Computed values

B20 RuGe (P213, no. 198) / DFT (LDA) (remark: doubtful: the gap is so narrow that the bands may be crossed or inverted) / calculated lowest direct bandgap: 0.248 eV [measured: band gap = 0.15 eV (B20 cubic, ceramic, electrical resistivity)]